First-principles data

Calculations on the (001) surface of rutile germanium dioxide (slab thickness = 8.7 Å) with r²SCAN yield an E_vac − E_VBM of 7.34 eV.

Calculations on the (010) surface of Sc2InY2N5 in Immm (7.0 Å film) with revTPSS yield an EA of 2.87 eV.

When SiO2 (amorphous) is measured, the ionisation energy is 9.4 eV. With GGA-PBEsol, we obtain for the (100) surface of silica in #141 (slab thickness = 7.1 Å) an E_vac − E_VBM of 7.21 eV.

Experimentally, SrSi2 (P4332) has a volume of 23.26 Å³/atom (diffraction). With PET-MAD-S 1.6 (machine-learned potential), we obtain for SrSi2 in P4332 a cell volume per atom of 23.2 Å³/atom.

Calculations on a neutral Ta vacancy (site 4 of 4) in Ta5NbN6 in Cm (24-atom cell, from the pure elements) with GGA-PBEsol yield a ΔE_f of 4.59 eV.

Calculations on the (11-20) surface of KScO2 in R-3m (9.6 Å film) with LDA yield an EA of 1.29 eV.

Calculations on Al3InGa2As6 in #1 with GGA-PBE yield a mass per unit volume of 4.439 g/cm^3, an average distance from each atom to its closest neighbor of 2.490 Å, a lattice parameter a of 7.882 Å, a cell parameter along the b axis of 8.197 Å, a c of 10.61 Å and an average distance from In to its 4 nearest neighbors of 2.637 Å.

Calculations on Na6AsPSe8 in #81 with revTPSS yield an average electron effective mass of 0.45 m₀.

With PBE0@PBE, we obtain for Hf3ZrO8 in Amm2 a calculated max. energy gap near E_F of 7.146 eV and a calculated HOMO-LUMO energy gap ΔE_HL of 7.146 eV.

Calculations on Ba2ZrPbO6 in #123 with PW91 yield a cell volume per atom of 15.8 Å³/atom.

With GGA-PBEsol, we obtain for a neutral C vacancy defect (next to 6 Ti) in ordered Hf0.5Ti1.5CN in #25 (periodic cell with 32 atoms) an average outward relaxation of the first-neighbor shell around the defect of 0.132 Å and a maximum host-atom displacement of 0.146 Å.

With GGA-PBEsol, we obtain for the (100) surface of ordered W0.4Mo0.6 in #12 (slab thickness = 19.2 Å) a surface formation energy of 3.42 J m⁻².